1. LiMnAs [P4/nmm, tetragonal]: PBE D(E) averaged from about 0.4 eV below to about 0.4 eV above EF 0.135 states/eV per atom, largest atomic spin magnetic moment 3.733 μ_B [observed: ordered moment 3.72 μB (for Mn, at 1.6 K, by neutron diffraction, on a powder)]
2. Ga5Al2Sb7 [Imm2, orthorhombic]: HSE06 calculated largest Eg near the Fermi energy 1.086 eV, calculated electronic gap between occupied and empty levels 1.086 eV